First-principles data

| Crystal | Symmetry | System | Functional | Remark | Theoretical bandgap [eV] | lab value |
|---|---|---|---|---|---|---|
| Br3Sc | R-3, #148 | ultrathin sheet, 2 layers thick | LDA | - | 2.9 | bulk Br3Sc (R-3): optical gap 3.5 eV (p to d band edge, approximate, optical absorption) |
| Pt3Bi4Te2 | P31m | - | HISS | - | 0.0 | - |
| Ag7Cu2(100) | C2/m, #12 | 4.3 Å thick | HSE06 | - | 0.0 | - |
| AlCaSi(100) | I4_1md, #109 | 4.2 Å thick | PBEsol | doubtful: the gap is so narrow that the bands may be crossed or inverted | 0.1 | bulk AlCaSi (P-6m2): band gap 0 eV (a metal, no gap) |
| B2Nb3(101) | P4/mbm, #127 | 8.7 Å thick | r²SCAN+SOC | - | 0.0 | bulk B2Nb3 (P4/mbm): band gap 0 eV (metallic, no gap) |
| SeTe(001) | P2_12_12_1, #19 | 16.8 Å thick | HSE06 | - | 1.0 | bulk Se0.5Te0.5 (alloy, P3121): optical gap 0.75 eV (approximate, nominal composition, optical absorption) |
| PbCu2O3 | Cmmm | - | HSE06 | - | 0.0 | - |
| HfFe4Ge2 | P42/mnm | (100) surface, 3.5 Å film | HSE12s | - | 0.0 | - |
| YAu4 | C2/m | - | r2SCAN | - | 0.0 | - |
| ScAgGa | - | (100) film, about 9 Å thick ({11-20} on the underlying hexagonal axes) | r2SCAN | - | 0.0 | - |
| Au2Nb(10-10) | P6/mmm, #191 | 4.0 Å thick | HSE06 | - | 0.0 | - |
| BaO4Y2 | Fd-3m, #227 | - | r2SCAN | - | 3.9 | - |